Simulation summary

calcite-type gallium borate; PBE+D3; volume: 8.8 A^3/atom [observed: volume 8.53 Å³/atom (100 K, diffraction)]
α-lithium nitride; RPBE; cell parameter a: 3.685 Å; unit cell dimension c: 3.909 Å [observed: a = 3.665, c = 3.89 Å (Li3N type, hP4)]
braunite Mn₇SiO₁₂; B3LYP; incompressibility: 180 GPa
zinc-blende indium phosphide (F4̄3m, #216); r²SCAN+rVV10, harmonic (remark: without LO-TO splitting); maximum zone-center phonon frequency (no LO-TO splitting): 300 cm⁻¹ [observed: highest zone-centre phonon 306.9 cm⁻¹ (zinc blende (B3), confocal micro-Raman)]
Yb2Ti2O7 (Fd-3m); PBE0; calculated lowest direct bandgap: 4.96 eV
C14 HfAl₂; optB88-vdW; formation energy from the elements: -0.43 eV/atom
rhombohedral cesium germanium bromide (R3m, #160); DFT (PBEsol); formation energy from the elements: -1.12 eV/atom
strontium hexaferrite (P6₃/mmc, #194); DFT (r2SCAN) (remark: with HSE06's ε∞); NAC-corrected ω_max at Γ: 733 cm⁻¹
cubic BAs (F-43m), on the r2SCAN+D4 structure; DFT (r2SCAN); clamped-ion dielectric permittivity ε(∞): 9.28
Tl2S (R3); AM05; cell parameter a: 12.285 Å; unit cell dimension c: 18.589 Å [observed: a = 12.2, c = 18.17 Å (distorted anti-CdI2 type, synthetic)]
BaHo₂CuO₅ (Pnma, #62); r²SCAN+D3; formation energy from the elements: -3.08 eV/atom
L12 TiRh₃; PBE+D3; longitudinal wave velocity v_l: 6.44 km/s; transverse sound velocity: 3.66 km/s; Debye temperature θ_D: 500 K [observed: Debye temperature 526 K (calorimetric)]